Q: What does Boltzmann equation in r2SCAN give for K2MgS2 (Ibam) (temperature: 300)?
A: The mean lattice thermal conductivity in r2SCAN at 300 K is 1.61 W/(m K), the lattice thermal conductivity in its worst direction at 300 K by the Boltzmann equation in r2SCAN is 1.16 W/(m K), the ratio of the best direction's lattice thermal conductivity to the worst's at 300 K by the Boltzmann equation in r2SCAN is 1.94, the mean width of the phonons, as a share of their frequency, at 300 K by the Boltzmann equation in r2SCAN is 3.67 % and the share of the lattice thermal conductivity that is tunnelling between modes at 300 K by the Boltzmann equation in r2SCAN is 13.23 %.

Q: What does r²SCAN give for BaNi2P2 (I4/mmm) (spin-orbit: if heavy)?
A: The logarithmic mean energy of the phonons that couple in r2SCAN, with any correction for spin-orbit coupling is 15.3 meV, the London penetration depth without defects in r2SCAN, with any correction for spin-orbit coupling is 51 nm, the coherence length without defects in r2SCAN, with any correction for spin-orbit coupling is 124 nm, the spread of the superconducting gap over the Fermi surface in r2SCAN, with any correction for spin-orbit coupling is 50 % and the product of λ and the phonons' mean square energy in r2SCAN, with any correction for spin-orbit coupling is 283 meV².

Task: estimate the r2SCAN+DMFT at 600 K with a fixed double counting result for Mn5Fe2H12 (R3) (double counting: fixed, bands: r2scan, kelvin: 600).
Answer: resistivity's change with a tenth of the assumed scattering rate 1 %, paramagnet's power factor at 600 K by DMFT 9.4 μW/(cm K²) and paramagnet's electronic thermal conductivity at 600 K by DMFT 1.9 W/(m K)

Task: estimate the r²SCAN result for the (210) surface of MnSc2S4 (Fd-3m).
Answer: surface energy 0.80 J/m2

Q: What does r2SCAN+rVV10 give for 2H-LiTaSe2?
A: The mean linear thermal expansion at 300 K in the full quasi-harmonic approximation by r2SCAN is 14.1 10⁻⁶/K, the share of the positive part of the expansion at 300 K that modes with a negative Grüneisen parameter cancel, by r2SCAN is 0.00 %, the lowest thermal expansion in any direction at 300 K by r2SCAN is 8.2 10⁻⁶/K and the highest thermal expansion in any direction at 300 K by r2SCAN is 22.8 10⁻⁶/K.

Task: estimate the r²SCAN result for KNiH3 (Pm-3m).
Answer: formation energy -0.11 eV/atom

Task: estimate the phonons alone in r2SCAN, at 300 K result for Zr8Re (R-3).
Answer: mean free path of electrons at 300 K in r2SCAN 1.1 nm

Task: estimate the r²SCAN result for W2Si3O12 (Pbcn).
Answer: formation energy -2.63 eV/atom

Task: estimate the r2SCAN, for the best-conducting or the mean polarisation result for LuScTe2 (R-3m) (remark: above a zero of ε1 at 2.25 eV that is too damped to count).
Answer: energy of the lowest plasmon for the best-conducting or the mean polarisation 16.54 eV

Task: estimate the r2SCAN+U result for TlCuO (P4_1).
Answer: density 7.85 g/cm³

Task: estimate the a learned potential, in random cells that it relaxed and DFT didn't result for sodium lutetium fluoride (NaLuF4) (P3) (pair: Lu Na).
Answer: ordering energy by a learned potential, in cells that it relaxed and DFT didn't 76 meV per atom

Task: estimate the r2SCAN+U, harmonic result for LiCuO2 (P2_1/c).
Answer: mean phonon frequency by r2SCAN+U 371 cm⁻¹, zero-point energy by r2SCAN+U 69.0 meV per atom, top of the phonon spectrum by r2SCAN+U 701 cm⁻¹ and harmonic heat capacity per volume at 298 K by r2SCAN+U 3.50 MJ/(m³·K)

Q: What does HSE06 give for Sc2ZnC2 (I4/mmm)?
A: The density is 4.29 g/cm³ and the energy above competing phases is 141 meV/atom.

Q: What does r²SCAN give for the (001) surface of TiIr3O8 (Immm)?
A: The surface energy is 1.63 J/m2.

Task: estimate the r2SCAN+rVV10 result for the (10-10) face of SrIn2P2 (P6_3/mmc).
Answer: surface energy 0.84 J/m2

Task: estimate the r2SCAN+U result for K4Cu3O2(BO3) (P2_1/m).
Answer: bulk modulus 32 GPa

Task: estimate the r²SCAN result for Cs2YAuBi2 (Ibam).
Answer: volume 43.1 Å³/atom

As measured, SiO2 (P42/mnm) has an optical gap of 8.75 eV (single crystal, 290 K, optical absorption threshold).
Q: What does HSE06 give for SiO2 (I-42d)?
A: The calculated least direct gap is 7.72 eV.

Q: What does r²SCAN give for InGeSiP (Pmc2_1)?
A: The electronic permittivity by r2SCAN is 11.84.

Q: What does r²SCAN give for Zr2S3Cl (R-3m)?
A: The spin polarisation of the current, negative for the minority spin is 0.00 %, the lowest plasma frequency of any direction is 1.95 eV, the highest plasma frequency of any direction is 2.75 eV, the resistivity times mean free path is 26.7 10⁻¹⁶ Ω m², the resistivity times mean free path, along the best axis is 22.7 10⁻¹⁶ Ω m² and the resistivity times mean free path, along the worst axis is 41.3 10⁻¹⁶ Ω m².

Q: What does r²SCAN give for magnesium iodate (Mg(IO3)2) (Pa-3)?
A: The net magnetic moment is 0.00 μB/atom.

Task: estimate the PBEsol result for Ru2Ir (P6_3/mmc).
Answer: net magnetic moment 0.00 μB/atom

Task: estimate the r²SCAN result for Na6MnO4 (P63mc).
Answer: net magnetic moment 0.00 μB/atom

Task: estimate the r²SCAN result for Sr6Mg23In (Fm-3m).
Answer: formation energy -0.08 eV/atom

Task: estimate the r²SCAN result for Nb2In2N (P6_3/mmc).
Answer: density 8.15 g/cm³, energy above competing phases 87 meV/atom, cohesive energy 5.03 eV/atom and states at Fermi level 0.54 per eV per atom

Task: estimate the PBEsol result for Tc6NiSn (P-6m2).
Answer: volume 14.2 Å³/atom

Task: estimate the PBEsol, with the gap widened to HSE06's result for magnesium tin nitride (MgSnN2) (R-3m) (carriers: electrons).
Answer: electronic permittivity with the gap widened to HSE06's 6.0 and static permittivity with the gap widened to HSE06's 21.6

Q: What does r²SCAN give for CaY4ReIr2AlH24 (R3m) (remark: without LO-TO splitting)?
A: The highest zone-center phonon frequency is 2107 cm-1.

Task: estimate the r2SCAN+U result for the (2 1 1) face of Y2Ni2O7 (Fd-3m) (non-spin-polarized).
Answer: surface energy 1.66 J/m2

Task: estimate the r2SCAN+rVV10 result for lithium zinc bromide (Li2ZnBr4) (Pnma).
Answer: formation energy -1.41 eV/atom

Task: estimate the r2SCAN, quasi-harmonic to first order result for terbium metaborate (TbB3O6) (Pca2_1).
Answer: mean linear thermal expansion at 300 K by r2SCAN 5.7 10⁻⁶/K, mean linear thermal expansion from 300 to 1000 K by r2SCAN 7.8 10⁻⁶/K, mean Grüneisen parameter at 300 K by r2SCAN 0.96, thermal pressure coefficient at 300 K by r2SCAN 2.48 MPa/K, thermal expansion along a at 300 K by r2SCAN 5.1 10⁻⁶/K and thermal expansion along b at 300 K by r2SCAN 7.6 10⁻⁶/K

In experiments on AgF (Fm-3m), the formation enthalpy is -48.5 kcal/mol (NaCl type, 298 K).
Task: estimate the r2SCAN+rVV10 result for rock-salt silver fluoride (Fm-3m).
Answer: formation energy -1.14 eV/atom